Calculated properties

r2SCAN predicts that KPrTe₄ (space group No. 125) has a calculated density of 5.30 g cm⁻³ and an energy relative to the most stable decomposition products of -3 meV per atom.

HSE06 gives AsInMg₂N₄ (space group No. 31) a BTE-calculated κ_latt in the direction of easiest heat flow at room temperature (DFT-HSE06) of 43.29 W/m-K.

G₀W₀@r2SCAN gives Hg₃MgS₄ (space group No. 215) a G₀W₀ onset energy for fast impact ionization by hot electrons of 7.14 eV, a calculated Eg (G0W0, as used in the ionization rates) of 1.48 eV, a hole energy at the onset of rapid impact ionization from G₀W₀ of 4.2 eV and a hot-electron lifetime 15 eV above the conduction band edge (G0W0) of 0.65 fs.

HSE06+D3 predicts that BrNO₃ (space group No. 19) has a calculated minimum vertical gap between the valence and conduction bands of 3.97 eV, a calculated density of 2.81 g cm⁻³ and an energy relative to the most stable decomposition products of 41 meV per atom.

PBE0, of the electrons alone, at long wavelengths predicts that γ-Ca2SiO4 (space group Pnma) has a Δn of 0.020 and a RI of 1.644. Experimentally, Ca2SiO4 (Pnma) has a size of the birefringence of 0.012 (γ) and a refractive index of 1.645 (powder, at 589 nm, middle principal value, petrographic microscope).

phonons alone in r2SCAN, at 300 K gives B₂NbTi (space group No. 38) a r2SCAN electron mean free path at room temperature, including any spin-orbit correction of 8.9 nm and a phonon-limited electrical resistivity at room temperature of 13.52 micro-ohm cm.

r2SCAN+rVV10 predicts that CdGe₂I₆ (space group No. 162) has a ΔEf of -0.44 eV atom⁻¹.

r2SCAN+rVV10 gives N₂NaTa (space group No. 227) a compression modulus of 187 GPa.

r2SCAN+DMFT at 600 K with a fixed double counting predicts that Co₈CuHf₃ (space group No. 160) (remark: with mostly assumed scattering) has an electronic contribution to the thermal conductivity of the paramagnetic phase at 600 K (DMFT) of 16.7 W/m-K.

r2SCAN, with HSE06's ε∞ gives O₁₂YZr₅ (space group No. 1) a highest Γ-point phonon frequency including LO–TO splitting of 765 cm⁻¹ and a birefringence Δn at zero frequency of 0.64.

G₀W₀@r2SCAN (with r2SCAN's spin-orbit coupling added) gives O₈PbSn₃ (space group No. 154) a calculated spin-orbit-corrected G0W0 minimum direct gap of 2.97 eV and a calculated G₀W₀+SOC gap difference Eg(direct) − Eg(fundamental) of 0.00 eV.

r2SCAN predicts that AsSe₂Te (space group No. 1) has an elastic shear modulus of 3 GPa and a Young's modulus E of 8 GPa.

r2SCAN+rVV10 gives CaInN (space group P4/nmm) a calculated density of 5.19 g cm⁻³, an energy relative to the most stable decomposition products of 67 meV per atom, an E_coh of 3.95 eV atom⁻¹ and a DOS(EF) of 0.12 per eV per atom.

r2SCAN+U predicts that Li4UO5 (space group I4/m) has a compression modulus of 88 GPa.

AMSET without the carriers' screening of phonons (r2SCAN's bands fitted to HSE06's, with spin-orbit coupling) gives chalcopyrite AlCuSe₂ an AMSET-calculated hole mobility μh at 600 K of 19 cm² V⁻¹ s⁻¹, a maximum p-type power factor at 600 K from AMSET of 19.1 μW/(cm K²), an AMSET-predicted Seebeck coefficient α at nh = 10¹⁹ cm⁻³ and T = 600 K of 436 uV/K, a figure of merit zT at 600 K and optimal hole doping, using an assumed value of κl of 0.60, a μh (AMSET, 600 K, second-best axis) of 18 cm² V⁻¹ s⁻¹ and a hole POP scattering rate at 600 K (undoped crystal) of 92.4 per ps.

Boltzmann equation in r2SCAN predicts that AlO₃Si (space group No. 162) has a fractional contribution of intermode tunnelling to κph at room temperature from the phonon Boltzmann equation in r2SCAN of 1.02 %, a highest-to-lowest directional ratio of lattice thermal conductivity κl at room temperature obtained by solving the BTE with r2SCAN force constants of 1.50, a lattice thermal conductivity along the least conductive direction at room temperature (r2SCAN) of 45.7 W/m-K, a mean relative phonon linewidth at room temperature (BTE, r2SCAN) of 0.54 % and an orientation-averaged phonon thermal conductivity at room temperature from r²SCAN Boltzmann transport calculations of 61.02 W/m-K.